DFT results

DFT (PBEsol) run on BaSrRu2O6 [Amm2] finished: lattice parameter a = 7.448 Å, lattice parameter b = 3.242 Å, lattice parameter c = 10.31 Å, volumetric mass density = 6.979 g/cc, mean nearest-neighbour (NN) spacing = 2.105 Å
DFT (PBE) run on orthorhombic Ti₃MoN₂ [Imm2, no. 44], (001) biaxial strain, ε = -3% finished: lattice parameter a = 4.042 Å, lattice parameter b = 4.064 Å, lattice parameter c = 8.842 Å, volumetric mass density = 6.118 g/cc, mean nearest-neighbour (NN) spacing = 2.029 Å, shortest Mo nearest-neighbour distance = 2.031 Å
DFT (PBEsol) run on tetragonal La₃In₄Ge [I4/mcm, no. 140] finished: lattice parameter a = 8.541 Å, lattice parameter c = 12.00 Å, volumetric mass density = 7.201 g/cc, mean nearest-neighbour (NN) spacing = 3.013 Å, shortest In nearest-neighbour distance = 2.930 Å, maximum distance from In to its first-shell neighbors = 3.460 Å; vs experiment: a = 8.517, c = 11.902 Å (single crystal, single-crystal X-ray diffraction)
r2SCAN meta-GGA run on orthorhombic ScBa₂TaO₆ [Pmm2, no. 25] finished: lattice parameter a = 4.105 Å, lattice parameter b = 8.322 Å, lattice parameter c = 4.130 Å, volumetric mass density = 7.022 g/cc, mean nearest-neighbour (NN) spacing = 2.160 Å
DFT (PBEsol) run on orthorhombic In₅Al₂PAs₆ [Imm2, no. 44], (001) biaxial strain, ε = -1% finished: lattice parameter a = 4.161 Å, lattice parameter b = 4.161 Å, lattice parameter c = 41.98 Å, volumetric mass density = 5.064 g/cc, mean nearest-neighbour (NN) spacing = 2.550 Å, shortest P nearest-neighbour distance = 2.548 Å
DFT (PBEsol) run on tetragonal ordered In₀.₅Al₀.₅P [P4̄m2, no. 115], [001] axis strained uniaxially by -1% finished: lattice parameter a = 4.022 Å, lattice parameter c = 5.608 Å, volumetric mass density = 3.729 g/cc, mean nearest-neighbour (NN) spacing = 2.418 Å, shortest Al nearest-neighbour distance = 2.383 Å, maximum distance from Al to its first-shell neighbors = 2.383 Å
DFT (PBEsol) run on tetragonal MnFePd₃Ni₃ [P4̄m2, no. 115] finished: lattice parameter a = 3.679 Å, lattice parameter c = 7.404 Å, volumetric mass density = 10.04 g/cc, mean nearest-neighbour (NN) spacing = 2.547 Å, shortest Pd nearest-neighbour distance = 2.542 Å, maximum distance from Pd to its first-shell neighbors = 2.699 Å
DFT (PBEsol) run on rhombohedral Fe₃In₂ [R3̄m, no. 166], (0001) biaxial strain, ε = +0.5% finished: lattice parameter a = 5.244 Å, lattice parameter c = 19.35 Å, volumetric mass density = 8.585 g/cc, mean nearest-neighbour (NN) spacing = 2.531 Å, shortest Fe nearest-neighbour distance = 2.429 Å, maximum distance from Fe to its first-shell neighbors = 2.798 Å